Computed values

[r2SCAN+rVV10] Cr(NH2)2 (C2/c, no. 15): largest atomic moment = 2.94 μB, magnetisation = 0.00 T, lead of parallel spins over the best other order = -155 meV per magnetic atom
[r2SCAN+rVV10] Cu3O4 (Cmmm, no. 65): largest atomic moment = 0.34 μB, magnetisation = 0.14 T, size of the spin polarisation at Fermi level = 63 %, lead of parallel spins over the best other order = 16 meV per magnetic atom
[r2SCAN] filled skutterudite CaFe4P12: largest atomic moment = 0.42 μB, magnetisation = 0.08 T, size of the spin polarisation at Fermi level = 83 %, lead of parallel spins over the best other order = 5 meV per magnetic atom
[r2SCAN+U] Fe3CrO6 (R32): largest atomic moment = 3.92 μB, magnetisation = 0.00 T, lead of parallel spins over the best other order = -172 meV per magnetic atom
[r2SCAN] La2AlMoO6 (P21/c): largest atomic moment = 1.56 μB, magnetisation = 0.00 T, lead of parallel spins over the best other order = -11 meV per magnetic atom
[r2SCAN] VRhSb (F-43m): largest atomic moment = 1.73 μB, magnetisation = 0.00 T, size of the spin polarisation at Fermi level = 0.0 %, lead of parallel spins over the best other order = -79 meV per magnetic atom
[r2SCAN+rVV10] CoBr2 (P-3m1, no. 164): largest atomic moment = 2.58 μB, magnetisation = 0.00 T, lead of parallel spins over the best other order = -5 meV per magnetic atom; vs lab value: ordered moment = 2.8 μB (hexagonal, for Co, neutron diffraction)
[r2SCAN+U] NiCr2O7 (C2): largest atomic moment = 1.68 μB, magnetisation = 0.00 T, lead of parallel spins over the best other order = -5 meV per magnetic atom
[r2SCAN] CsCuF3 (I4/mcm): largest atomic moment = 0.71 μB, magnetisation = 0.00 T
[r2SCAN] Ga2CrS2Cl2 (Cm, no. 8): largest atomic moment = 3.43 μB, magnetisation = 0.00 T, lead of parallel spins over the best other order = -33 meV per magnetic atom
[r2SCAN+U] LiFe3O5 (P2_1, no. 4): largest atomic moment = 3.66 μB, magnetisation = 0.00 T, lead of parallel spins over the best other order = -279 meV per magnetic atom
[r2SCAN] Cs5MnO4 (P-1, no. 2): largest atomic moment = 2.98 μB, magnetisation = 0.00 T, lead of parallel spins over the best other order = -25 meV per magnetic atom
[r2SCAN] CsCuFeF6 (P41): largest atomic moment = 3.95 μB, magnetisation = 0.00 T, lead of parallel spins over the best other order = -46 meV per magnetic atom
[r2SCAN+U] Ba2FeMoO6 (I4/mmm, no. 139): largest atomic moment = 3.47 μB, magnetisation = 0.00 T, lead of parallel spins over the best other order = -12 meV per magnetic atom; vs lab value: ordered moment = 0.38 μB (tetragonal double perovskite, for Fe, 290 K, at room temperature, far below saturation value, neutron diffraction Rietveld); Ba2FeMoO6 (Fm-3m): saturation moment per atom = 0.372 μB (polycrystal, 10 K, SQUID magnetometry)
[r2SCAN+rVV10] Eu3Ga2F8 (I4/mmm, no. 139) (remark: the magnetic order is undecided): largest atomic moment = 6.57 μB, magnetisation = 1.13 T, size of the spin polarisation at Fermi level = 95 %, lead of parallel spins over the best other order = 0.0 meV per magnetic atom
[r2SCAN] Gd2CdPb2 (P4/mbm, no. 127): largest atomic moment = 7.20 μB, magnetisation = 0.00 T, size of the spin polarisation at Fermi level = 0.0 %, lead of parallel spins over the best other order = -20.5 meV per magnetic atom
[r2SCAN] Cr2BeB3 (P6_3/mmc, no. 194): largest atomic moment = 0.39 μB, magnetisation = 0.00 T, size of the spin polarisation at Fermi level = 0.0 %, lead of parallel spins over the best other order = -2 meV per magnetic atom
[r2SCAN] MnCu2Zn (P4/mmm): largest atomic moment = 3.89 μB, magnetisation = 0.00 T, size of the spin polarisation at Fermi level = 0.0 %, lead of parallel spins over the best other order = -27 meV per magnetic atom
[r2SCAN] SnRuF8 (P4/mmm, no. 123): largest atomic moment = 1.62 μB, magnetisation = 0.26 T, size of the spin polarisation at Fermi level = 53 %, lead of parallel spins over the best other order = 0.0 meV per magnetic atom
[r2SCAN+rVV10] GdZnI5 (P-1, no. 2) (remark: the magnetic order is undecided): largest atomic moment = 7.00 μB, magnetisation = 0.00 T, lead of parallel spins over the best other order = 0.0 meV per magnetic atom
[r2SCAN] LiCeMgHg (P4/nmm): largest atomic moment = 1.06 μB, magnetisation = 0.00 T, size of the spin polarisation at Fermi level = 0.0 %, lead of parallel spins over the best other order = -11 meV per magnetic atom
[r2SCAN] FeRuO3F2 (P-1, no. 2): largest atomic moment = 3.63 μB, magnetisation = 0.30 T, lead of parallel spins over the best other order = 2.5 meV per magnetic atom
[r2SCAN+U] Fe2MoO4 (Imma): largest atomic moment = 3.98 μB, magnetisation = 0.14 T, lead of parallel spins over the best other order = -142 meV per magnetic atom; vs lab value: Fe2MoO4 (inverse spinel, Fd-3m): saturation moment per atom = 0.0257 μB (0 K)
[r2SCAN+U] LiFe3O4 (P1, no. 1): largest atomic moment = 3.95 μB, magnetisation = 0.75 T, lead of parallel spins over the best other order = -43 meV per magnetic atom
[r2SCAN+U] LaAc3Fe4O12 (Pm): largest atomic moment = 3.92 μB, magnetisation = 0.00 T, lead of parallel spins over the best other order = -261 meV per magnetic atom
[HSE06] KCuCl3 (C2/m): largest atomic moment = 0.60 μB, magnetisation = 0.00 T
[r2SCAN+U] Cr2F5 (C2/m, no. 12): largest atomic moment = 2.91 μB, magnetisation = 0.00 T, lead of parallel spins over the best other order = -59 meV per magnetic atom; vs lab value: Cr2F5 (C2/c): ordered moment = 2.66 μB (for Cr, 2 K, neutron powder diffraction)
[r2SCAN+rVV10] InCrSe3 (P-3m1, no. 164) (remark: the magnetic order is undecided): largest atomic moment = 3.02 μB, magnetisation = 0.29 T, lead of parallel spins over the best other order = -0.1 meV per magnetic atom
[r2SCAN+U] Rb3VF5 (P4/mmm, no. 123): largest atomic moment = 2.26 μB, magnetisation = 0.00 T, lead of parallel spins over the best other order = -25 meV per magnetic atom
[r2SCAN+rVV10] CuFeOF3 (P2_1, no. 4): largest atomic moment = 3.71 μB, magnetisation = 0.00 T, lead of parallel spins over the best other order = -83.4 meV per magnetic atom
[PBE] Cr2N (Pnnm, no. 58): largest atomic moment = 0.83 μB, magnetisation = 0.00 T, size of the spin polarisation at Fermi level = 0.0 %, lead of parallel spins over the best other order = -8 meV per magnetic atom
[r2SCAN] Na2Rh2F13 (P1): largest atomic moment = 1.04 μB, magnetisation = 0.04 T, size of the spin polarisation at Fermi level = 7 %, lead of parallel spins over the best other order = -26 meV per magnetic atom